Simulation summary

The (11-20) surface of ZnSiO3 (R3m) (7.8 Å film) was studied in GGA-PBEsol, where its ionization potential equals 7.08 eV.
Within GGA-PBEsol, a neutral Au-site vacancy in Au2Pd3Pt (P4/mmm, tetragonal) (24-atom cell) is found to have a density of states within about 0.4 eV of the Fermi level of 1.201 states/eV per atom.
An Ag-on-Ir substitution (8-fold site) in CuIr3Hf4 (I4/mmm, tetragonal) (1 in 12) was studied in SOGGA (remark: doubtful: it includes the strain energy of another functional's geometry), where its substitution energy equals 2.14 eV.
Ga3In3P2As4 (C222, orthorhombic) was studied in r2SCAN meta-GGA, where its volume equals 24.6 Å³ per atom.
A Sb-on-Se substitution in Y4SiAs2Se (I-4m2, tetragonal) (1 in 8) was studied in rev-vdW-DF2, where its density of states within about 0.4 eV of the Fermi level equals 0.248 states/eV per atom.
Within GGA-PBEsol, the (10-10) surface plane of Ni7Ti5 (P-3m1, trigonal) (12.4 Å film) is found to have a work function of 4.22 eV.
ScMo2Fe9 (R-3m) was studied in GGA-PBEsol, where its density of states within about 0.4 eV of the Fermi level equals 1.273 states/eV per atom, its spin polarisation near the Fermi level equals 0.06 % and its largest spin moment on one atom equals 1.665 μB.
Within HSE06 hybrid DFT, Ga3Co6Fe (P21/m, monoclinic) (remark: doubtful: it includes the strain energy of another functional's geometry) is found to have an energy of formation of -0.25 eV per atom.
The (1 0 1) surface plane of SnSc3O (P4/mbm, tetragonal) (12.7 Å film) was studied in GGA-PBEsol, where its density of states within about 0.2 eV of the Fermi level equals 0.982 states/eV per atom.
YIr4Ga6 (I-42m) was studied in PET-OMAD-S (machine-learned potential) (remark: without LO-TO splitting), where its top optical phonon equals 283 cm⁻¹.
Within PET-MAD-S 1.6 (machine-learned potential), a neutral Ca-on-Au antisite in SrCa3Au4 (P4/mmm) (32-atom cell, from the pure elements) is found to have a defect formation energy of 2.02 eV.
Within PET-OMat-S (machine-learned potential), NiRb2Cl5 (I4mm, tetragonal) is found to have a volume of 30.9 Å³ per atom.
Within GGA-PBEsol, ordered Al1.5In0.5Cu (Fmm2, orthorhombic) is found to have a calculated band gap of 0.00 eV.
Within HSE12s, a (001)-oriented slab of ordered Cd0.5Hg0.5Te (about 12 Å thick (on the ordered crystal's own axes), with Se for the outermost Te) is found to have a calculated band gap of 1.35 eV.
Within HSE06 hybrid DFT, the (11-20) surface plane of ordered AlP0.5Sb0.5 (R3m, rhombohedral) (8.2 Å film) is found to have an electron affinity of 4.07 eV.
Within MACE-MPA-0 (machine-learned potential), the (0 1 0) surface plane of CoNb (Pnma, orthorhombic) (5.9 Å film) is found to have a surface energy of 2.25 J/m².
Within GGA-PBEsol, In2Ag2TeS3 (C2, monoclinic) (remark: doubtful: the gap is so narrow that the bands may be inverted) is found to have a mean electron mass of 0.05 electron masses.
Within GGA-PBEsol, the (1 0 0) surface plane of Mo4W4Ta (I4/mmm, tetragonal) (14.2 Å film) is found to have a density of states within about 0.2 eV of the Fermi level of 0.911 states/eV per atom.
Sr2Cu2ZnO2Se2 (I4/mmm) was studied in HSE06 hybrid DFT, where its calculated band gap equals 1.89 eV. As measured, it has a band gap of 2.16 eV (powder, diffuse reflectance).
Within r2SCAN+SOC, an Y-on-Ba substitution (site 2 of 2) in 9R-RuBaO3 (R-3m, rhombohedral) (1 in 6) (remark: doubtful: it includes the strain energy of another functional's geometry) is found to have a substitution energy of -0.48 eV.
The (1 1 0) surface plane of Al5AgNi4 (P4/mmm, tetragonal) (4.1 Å film) was studied in GGA-PBEsol, where its surface energy equals 1.65 J/m².
A Sc-on-Ti substitution in TiSnBa2O6 (Fm-3m, cubic) (1 in 4) was studied in r2SCAN meta-GGA (remark: doubtful), where its substitution energy equals 1.49 eV.
Within HSE06+D3(BJ), a sheet of ScSbSe2Te (Cm) (1 layer) (remark: doubtful) is found to have an ionization potential of 5.41 eV.
GaPd4La (Cmmm, orthorhombic) was studied in TM (remark: doubtful: it includes the strain energy of another functional's geometry), where its energy of formation equals -0.77 eV per atom.